Computed values

(0 0 1)-oriented WIrCo₂ surface (space group Cmcm, No. 63), 8.3-Å-thick slab by DFT-PBEsol => density of states within about 0.2 eV of the Fermi energy 0.927 states/eV per atom, spin polarization around the Fermi energy -20.45 %, largest on-site spin moment 0.647 μB
Cu8Sb, (110) film, about 11 Å thick, with Au for the outermost Cu by MS1 (remark: doubtful) => density of states within about 0.2 eV of the Fermi energy 0.322 states/eV per atom
Fe3Si (space group P63/mmc) by HSEsol => density of states within about 0.2 eV of the Fermi energy 0.318 states/eV per atom, spin polarization around the Fermi energy -20.35 %, largest on-site spin moment 2.715 μB [measured: Fe3Si (Fm-3m): ordered moment = 1.2 μB (for Fe)]
MgInAl (space group P4/nmm, No. 129) by OFR2 => density of states within about 0.2 eV of the Fermi energy 0.475 states/eV per atom
Li₂MgIn (space group Fm-3m, No. 225) by DFT (r2SCAN) => density of states within about 0.2 eV of the Fermi energy 0.283 states/eV per atom, average band velocity magnitude at EF 10.58 10⁵ m/s
HfVS₂Se₂ (space group Cm, No. 8) by rVV10 => density of states within about 0.2 eV of the Fermi energy 0.460 states/eV per atom, spin polarization around the Fermi energy 81.50 %, largest on-site spin moment 1.162 μB
Cu2Sn3, (0001) film, about 13 Å thick by DFT-PBEsol => density of states within about 0.2 eV of the Fermi energy 0.514 states/eV per atom
(0 0 1)-oriented ZrVSb surface (space group I4/mmm, No. 139), 14.3-Å-thick slab by BLYP => density of states within about 0.2 eV of the Fermi energy 0.773 states/eV per atom
(0 1 0)-oriented VMo surface (space group Pmmn, No. 59), 13.0-Å-thick slab by r2SCAN+SOC => density of states within about 0.2 eV of the Fermi energy 0.934 states/eV per atom
(1 0 1)-oriented Y₃AgZn₂ surface (space group P4/mmm, No. 123), 10.1-Å-thick slab by r2SCAN+SOC => density of states within about 0.2 eV of the Fermi energy 0.908 states/eV per atom
Li₂OsCl₆ (space group R-3, No. 148) by rVV10 => density of states within about 0.2 eV of the Fermi energy 0.635 states/eV per atom, spin polarization around the Fermi energy -99.97 %, polycrystalline shear modulus in the Voigt-Reuss-Hill approximation 11.48 GPa, polycrystalline Young's modulus (Hill) 29.24 GPa, stiffness matrix element C11 50.99 GPa, stiffness matrix element C12 15.63 GPa
(11-20)-oriented VMo₂C₂ surface (space group R-3m, No. 166), 5.9-Å-thick slab by DFT (r2SCAN) => density of states within about 0.2 eV of the Fermi energy 0.715 states/eV per atom
MgAgBi, (110) film, about 12 Å thick, with Hg for the outermost Ag by DFT-PBEsol => density of states within about 0.2 eV of the Fermi energy 0.440 states/eV per atom
(1 0 0)-oriented CaGa₃Al surface (space group I4mm, No. 107), 8.6-Å-thick slab by DFT-PBEsol (remark: doubtful) => density of states within about 0.2 eV of the Fermi energy 0.389 states/eV per atom
TaSn₂S₄Se₂ (space group C2/m, No. 12), 2D form, layer count 2 by r2SCAN+D3(BJ) => density of states within about 0.2 eV of the Fermi energy 0.189 states/eV per atom
ZrNi₂Si₂ (space group I4/mmm, No. 139) by DFT (r2SCAN) => density of states within about 0.2 eV of the Fermi energy 0.548 states/eV per atom
(0 0 1)-oriented Co₄PtNi₈ surface (space group C2/m, No. 12), 10.2-Å-thick slab by DFT (r2SCAN) => density of states within about 0.2 eV of the Fermi energy 1.003 states/eV per atom, spin polarization around the Fermi energy -66.84 %, largest on-site spin moment 2.192 μB
(0 0 1)-oriented Ca₄Sn₂N surface (space group I4₁/amd, No. 141), 21.5-Å-thick slab by hybrid DFT (HSE06) => density of states within about 0.2 eV of the Fermi energy 0.410 states/eV per atom
LaPdSb₂, (100) thin film, film thickness ~9 Å by optPBE-vdW => density of states within about 0.2 eV of the Fermi energy 0.714 states/eV per atom
(1 0 0)-oriented BaYBi surface (space group I4/mmm, No. 139), 4.9-Å-thick slab by DFT (r2SCAN) => density of states within about 0.2 eV of the Fermi energy 1.470 states/eV per atom
magnesium silicide (Mg₂Si) (space group P-62m, No. 189), (10-10) face, 6.1-Å-thick slab by DFT-PBEsol (remark: doubtful) => density of states within about 0.2 eV of the Fermi energy 0.614 states/eV per atom
Ir₂PdGa₃ (space group P4/mmm, No. 123) by DFT-PBEsol => density of states within about 0.2 eV of the Fermi energy 0.245 states/eV per atom
(10-10)-oriented Zr₂N surface (space group P-3m1, No. 164), 5.6-Å-thick slab by DFT (r2SCAN) => density of states within about 0.2 eV of the Fermi energy 1.188 states/eV per atom
(0 1 0)-oriented ScZr₂Au₆ surface (space group C2/m, No. 12), 7.7-Å-thick slab by DFT-PBEsol => density of states within about 0.2 eV of the Fermi energy 0.540 states/eV per atom
(0 1 0)-oriented Hf₂NiSi₂ surface (space group C2/m, No. 12), 7.7-Å-thick slab by DFT (r2SCAN) => density of states within about 0.2 eV of the Fermi energy 0.636 states/eV per atom
(1 1 0)-oriented ZrIrPdAl surface (space group F-43m, No. 216), 4.5-Å-thick slab by DFT (LDA) => density of states within about 0.2 eV of the Fermi energy 0.779 states/eV per atom
Ca₂Mg₄Zn (space group R-3m, No. 166) by DFT (r2SCAN) => density of states within about 0.2 eV of the Fermi energy 0.491 states/eV per atom
(0 1 0)-oriented MnIr₅ surface (space group Cmmm, No. 65), 17.0-Å-thick slab by hybrid DFT (HSE06) => density of states within about 0.2 eV of the Fermi energy 0.673 states/eV per atom, spin polarization around the Fermi energy 26.59 %, largest on-site spin moment 3.848 μB
TiSn2TaS8 (space group P2/m), sheet, 1 layer by HSE06+D3(BJ) (remark: doubtful) => density of states within about 0.2 eV of the Fermi energy 0.122 states/eV per atom
(0 1 0)-oriented NbMo₄ surface (space group Fmmm, No. 69), 9.0-Å-thick slab by DFT-PBEsol => density of states within about 0.2 eV of the Fermi energy 0.859 states/eV per atom
PtNi3 (space group R-3m), (10-10) surface, 5.3 Å film by hybrid DFT (HSE06) => density of states within about 0.2 eV of the Fermi energy 0.303 states/eV per atom, spin polarization around the Fermi energy -15.83 %, largest on-site spin moment 1.353 μB
FeCo4Ni3 (space group R3m), (11-20) surface, 3.7 Å film by GAM (remark: doubtful) => density of states within about 0.2 eV of the Fermi energy 1.441 states/eV per atom, spin polarization around the Fermi energy -82.97 %